First-principles data

## CaAgAs in P6̄2m
MS2 results
remark: doubtful: it includes the strain energy of another functional's geometry
formation energy: -0.79 eV per atom

## AgNiSb₂ in P3̄m1
DFT-r2SCAN results
density of states within about 0.2 eV of the Fermi level: 0.350 states/eV per atom
mean Fermi velocity: 7.398 10⁵ m/s

## CdIn2Ge2 in I41/amd
DFT-PBE results
formation energy: 0.21 eV per atom

## C14 TiZn₂ in P6₃/mmc
DFT-r2SCAN results
remark: doubtful
density of states within about 0.4 eV of the Fermi level: 1.035 states/eV per atom

## indium in R3̄m
DFT-PBE results
volume: 27.6 Å³ per atom
experiment: In (I4/mmm): volume = 26.02 Å³/atom (diffraction)

## Y2In2AlGaN6 in Pm
DFT-PBE results
theoretical smallest direct gap: 1.369 eV

## Ga5AlP6 in Cm
DFT-PBE results
theoretical smallest direct gap: 1.630 eV

## fcc cadmium metal
PET-OMat-S (machine-learned potential) results
volume: 22.7 Å³ per atom
experiment: Cd (P63/mmc): volume = 21.59 Å³/atom (diffraction)

## BiSbSe3 in R3m
HSEsol results
theoretical smallest direct gap: 0.575 eV

## bixbyite lutetium(III) oxide
DFT-PBEsol results
lowest optical phonon at the zone centre (negative if imaginary): 80.18 cm⁻¹

## SnSiO₄ in Cmmm, +6.75% shear strain between [001] and [010]
MACE-MPA-0 (machine-learned potential) results
energy relative to the unstrained cell: 12.29 meV/atom
shear stress: 5.686 GPa

## tungsten telluride, nanosheet
DFT (LDA) results
remark: without LO-TO splitting
highest zone-center phonon: 245 cm⁻¹

## Cd3CoS4 in Amm2
DFT-PBEsol results
theoretical band gap: 0.00 eV

## hcp copper in P6₃/mmc, +3% biaxial strain in the (11-20) plane
MACE-MPA-0 (machine-learned potential) results
lowest optical phonon at the zone centre (negative if imaginary): 83.78 cm⁻¹

## Ni₃Sb in P6₃/mmc
SevenNet-l3i5 (machine-learned potential) results
volume: 12.9 Å³ per atom
experiment: Ni3Sb (Pmmn): volume = 13.02 Å³/atom (diffraction)

## 3C-silicon carbide, +1.5% biaxial strain in the (110) plane
DFT-PBE results
static dielectric constant: 10.4
experiment: unstrained SiC (3C, F-43m): static permittivity = 10

## Li₂CdMn₃O₈ in R3̄m, +3% biaxial strain in the (11-20) plane
DFT-PBE results
strain normal to the (11-20) plane: -1.306 %

## CoSb₆Se₂ in P6̄2m
DFT-PBEsol results
formation energy: 0.12 eV per atom

## silicon dioxide in C2/c, +0.8% uniaxial strain along [001]
HSE06@PBE results
theoretical band gap: 7.46 eV
experiment: unstrained SiO2 (phase not stated): band gap = 9.0 eV (300 K)

## HgMg3S3Se in P3m1
DFT-PBEsol results
elastic Debye temperature: 236.5 K

## AlBN₂ in P3m1, -1.5% biaxial strain in the (0001) plane
GW (G0W0 from PBEsol) results
theoretical band gap: 5.38 eV

## Fe4PtNi3 in P4/mmm, +4.5% shear strain between [001] and [110]
PET-OMat-S (machine-learned potential) results
energy relative to the unstrained cell: 9.055 meV/atom
shear stress: 5.388 GPa

## Mg₆ZnS₇ in R3̄m, +0.75% uniaxial strain along [0001]
DFT-PBE results
lattice constant a: 3.677 Å
lattice constant c: 63.55 Å
density: 2.916 g/cm³
mean distance to the nearest neighbour: 2.603 Å
shortest distance from Mg to its first shell of neighbours: 2.611 Å
longest distance from Mg to its first shell of neighbours: 2.620 Å

## InBN₂ in P3m1
AM05 results
remark: without LO-TO splitting
highest zone-center phonon: 1137 cm⁻¹